[r²SCAN+rVV10] CsCuSe4 (P212121): formation energy per atom = -0.51 eV/atom
[r2SCAN] orthorhombic Cu11Y3 (No. 71): formation energy per atom = -0.18 eV/atom
[HSE06] monoclinic Cd7Hg8MgO16 (No. 12): formation energy per atom = -0.79 eV/atom
[B3LYP] BaTa2O6 (P-31m): formation energy per atom = -3.32 eV/atom
[r2SCAN] orthorhombic GeV5 (No. 65): formation energy per atom = -0.22 eV/atom
[r2SCAN] tetragonal CeGeMn (No. 129): formation energy per atom = -0.65 eV/atom
[r2SCAN] K2ZrO3 (Pnma): formation energy per atom = -2.69 eV/atom
[PBEsol] Ta2CuGa3 (P63/mmc): formation energy per atom = -0.27 eV/atom
[r2SCAN] hexagonal BFe4Tb (No. 191): formation energy per atom = -0.17 eV/atom
[r2SCAN] tetragonal CeNi2Sn2 (No. 129): formation energy per atom = -0.54 eV/atom
[r²SCAN+U] triclinic GeNi16O48Si15 (No. 1): formation energy per atom = -2.30 eV/atom
[r²SCAN+rVV10] AgCuMgSiTe4 (I-4): formation energy per atom = -0.30 eV/atom
[r²SCAN+rVV10] tetragonal La10O3Sn4 (No. 139): formation energy per atom = -1.63 eV/atom
[r2SCAN] hexagonal AlBBaF2O3 (No. 176): formation energy per atom = -3.45 eV/atom
[r2SCAN] triclinic Pt7S8Sn8Tc (No. 1): formation energy per atom = -0.58 eV/atom
[r2SCAN] PtIn (C2/m): formation energy per atom = -0.57 eV/atom
[LDA] ScB4 (P4/mbm): formation energy per atom = -0.50 eV/atom
[r2SCAN] TmTa2Fe9 (R-3m): formation energy per atom = -0.07 eV/atom
[r2SCAN] monoclinic Cl2Hg3O2 (No. 14): formation energy per atom = -0.58 eV/atom
[r²SCAN+U] monoclinic Mn2O8Sn3 (No. 12): formation energy per atom = -1.92 eV/atom
[r2SCAN] 6H hexagonal perovskite Ba3Fe2O9W: formation energy per atom = -2.55 eV/atom
[r2SCAN] cubic HfSb (No. 198): formation energy per atom = -0.61 eV/atom
[r2SCAN] tetragonal Ga2GeTe (No. 122): formation energy per atom = -0.24 eV/atom
[r2SCAN] orthorhombic LaMn4Si2 (No. 65), treated as non-magnetic: formation energy per atom = -0.17 eV/atom
[r²SCANh] monoclinic O7Sc2Ti2 (No. 12): formation energy per atom = -3.60 eV/atom
[r2SCAN] Y2Co2Zn (Immm): formation energy per atom = -0.18 eV/atom
[LDA] AlB2-type B2Ta (No. 191): formation energy per atom = -0.72 eV/atom [experimental value: formation enthalpy = -50 kcal/mol (298 K)]
[HSE06] monoclinic Cs2I8Sn3 (No. 12): formation energy per atom = -0.89 eV/atom
[r2SCAN] NaAg3O2 (Ibam): formation energy per atom = -0.58 eV/atom
[r²SCAN+rVV10] tetragonal ordered InAs0.75P0.25 (No. 121): formation energy per atom = -0.36 eV/atom
[r²SCAN+rVV10] wurtzite MgTe (No. 186): formation energy per atom = -1.03 eV/atom [experimental value: formation enthalpy = -208 kJ/mol (powder, tabulated experimental enthalpy)]
[r2SCAN] orthorhombic Cu5InU (No. 62): formation energy per atom = -0.09 eV/atom